Computed values

| crystal | space group | system | functional | result | expt. |
|---|---|---|---|---|---|
| zinc-blende BP | F-43m | -3% uniaxial strain along [110] | PBE+D3(BJ) | calculated E$_g$ (direct) 2.947 eV | BP (F-43m): smallest direct gap = 4.25 eV (film, photo- and electroreflectance) |
| monoclinic W$_2$MoS$_6$ | No. 8 | ε$_{biax}$ = +2.4% in the (001) plane | PBE+D3(BJ) | calculated E$_g$ (direct) 1.401 eV | - |
| rock-salt RbBr | Fm-3m | - | PBE+D3 | calculated E$_g$ (direct) 4.288 eV | band gap = 7.2 eV |
| tetragonal ordered Na$_2$S$_{0.5}$Se$_{0.5}$ | No. 123 | ε$_{biax}$ = +2% in the (001) plane | PBE0@PBE | calculated E$_g$ (direct) 3.795 eV | - |
| rhombohedral ordered MgSn$_{0.5}$Si$_{0.5}$O$_3$ | No. 146 | uniaxially strained by -3% along [0001] | LDA | calculated E$_g$ (direct) 3.489 eV | - |
| monoclinic ZrS$_3$ | No. 11 | - | rVV10 | calculated E$_g$ (direct) 1.265 eV | smallest direct gap = 2.57 eV (ZrSe3 type, single crystal, E perpendicular to b, optical absorption) |
| AlB2P3 | Cmcm | - | LDA | calculated E$_g$ (direct) 0.618 eV | - |
| rosiaite-type PbSb$_2$O$_6$ | - | at 1.5 GPa | revPBE | calculated E$_g$ (direct) 2.462 eV | - |
| trigonal Mn$_2$Sb$_2$Te$_5$ | No. 164 | opposite spins on successive (10$\bar{1}$1) layers | HSEsol | calculated E$_g$ (direct) 0.711 eV; largest single-site spin moment (m$_{max}$) 4.426 Bohr magnetons | - |
| trigonal ordered Hf$_{0.75}$Zr$_{0.25}$SSe | No. 156 | ε$_{biax}$ = +1.6% in the (0001) plane | HSE06@PBE | calculated E$_g$ (direct) 1.554 eV | - |
| orthorhombic SnSi$_5$ | No. 44 | at 0.5 GPa | optB86b-vdW | calculated E$_g$ (direct) 0.554 eV | - |
| HfSiC2 | P3m1 | - | r2SCAN | calculated E$_g$ (direct) 1.514 eV | - |
| tetragonal ordered Zn$_{0.5}$Hg$_{0.5}$La$_2$Se$_4$ | No. 82 | ε$_{biax}$ = +2% in the (001) plane | PBEsol+U | calculated E$_g$ (direct) 1.446 eV | - |
| ZnHgBr4 | - | sheet | HSE06@PBE | calculated E$_g$ (direct) 3.261 eV | - |
| InGaP2 | P3m1 | - | r2SCAN0 | calculated E$_g$ (direct) 2.162 eV | InGaP2 (alloy, F-43m): band gap = 1.9 eV (295 K) |
| fluorite MgF$_2$ | No. 225 | - | HSE06 | calculated E$_g$ (direct) 8.907 eV | MgF2 (P42/mnm): band gap = 12.0 eV |